Simulation summary

## In6PAs4Sb in P3m1
r2SCAN results
heat of formation: -0.33 eV/atom

## Na2La4Ta2S11O in P1, No. 1, under 1.5 GPa pressure
r2SCAN results
lowest zone-center optical phonon frequency (negative if imaginary): 43.26 1/cm
average high-frequency dielectric constant: 7.029
orientationally averaged refractive index in the long-wavelength limit: 2.651

## BaAuSn in P-6m2
HSE06 results
DOS within ~0.2 eV of EF: 0.423 states/eV per atom
⟨vF⟩: 6.051 10⁵ m/s
Voigt–Reuss–Hill shear modulus: 21.95 GPa
aggregate Young's modulus Y (VRH): 55.81 GPa
C11: 96.86 GPa
C12: 38.39 GPa

## ScRhNi2 in P4/mmm, No. 123
SevenNet-0 (machine-learned potential) results
C44: 67.10 GPa
VRH Poisson's ratio: 0.392
polycrystalline longitudinal sound velocity: 5.277 km s⁻¹
S-wave velocity of the polycrystalline material: 2.222 km s⁻¹
ΘD (elastic): 312.5 K

## ordered Ga0.25Al0.75N in P-43m, No. 215, -1.5% equibiaxial strain in (111)
HSE06 results
computed minimum vertical band gap: 4.608 eV
experiment: Ga0.25Al0.75N (alloy, wurtzite, P63mc): band gap = 5.25 eV (film, 300 K, deep-UV photoluminescence)

## AlCu3 in R-3m, No. 166
r2SCAN results
volume per atom: 12.1 Å3/atom

## BaSrPdGa in R3m, No. 160, under 2 GPa pressure
r2SCAN results
lowest zone-center optical phonon frequency (negative if imaginary): 52.25 1/cm

## Ba3STe2 in P-3m1, No. 164
PBEsol results
ΘD (elastic): 196.1 K

## W2B3 in Imm2, No. 44
r2SCAN results
heat of formation: -0.30 eV/atom

## ZrIrLiAl in F-43m, No. 216
SevenNet-l3i5 (machine-learned potential) results
lowest zone-center optical phonon frequency (negative if imaginary): 91.65 1/cm

## Ca2IrCuC in P4/mmm, No. 123
r2SCAN results
mass density: 5.890 g/cm3
mean nearest-neighbor separation: 2.411 angstrom
a-axis lattice constant: 5.076 angstrom
lattice parameter c: 3.807 angstrom
mean distance d_avg of the 22 nearest atoms from the Cu site: 3.630 angstrom

## Ti2Ru2NiCuAl2 in P-4m2, No. 115
optB86b-vdW results
DOS within ~0.2 eV of EF: 0.719 states/eV per atom

## LaPtZn2 in R3m, No. 160
MACE-MPA-0 (machine-learned potential) results
bulk modulus B0: 67 GPa

## Na3LuCl6 in R3
optB88-vdW results
computed minimum vertical band gap: 5.345 eV

## Nb5Zn in Cmmm
PBEsol results
S-wave velocity of the polycrystalline material: 2.499 km s⁻¹
ΘD (elastic): 326.4 K

## MnIr7 in Fm-3m
SevenNet-0 (machine-learned potential) results
remark: not the ground state
bulk modulus B0: 328 GPa